{"compound": "α-cesium chloride", "method": "GW (G0W0@PBE)", "calculated energy band gap [eV]": 7.88, "observed": "band gap 8.3 eV"}
{"compound": "hexagonal lanthanum oxysulfide", "method": "HSE06@PBE", "calculated energy band gap [eV]": 4.43}
{"compound": "AlB3As4", "space_group": "P-43m", "method": "DFT-PBEsol", "calculated energy band gap [eV]": 0.78}
{"compound": "CsYTe2", "space_group": "R-3m", "method": "DFT (r2SCAN)", "calculated minimum direct band gap [eV]": 2.349}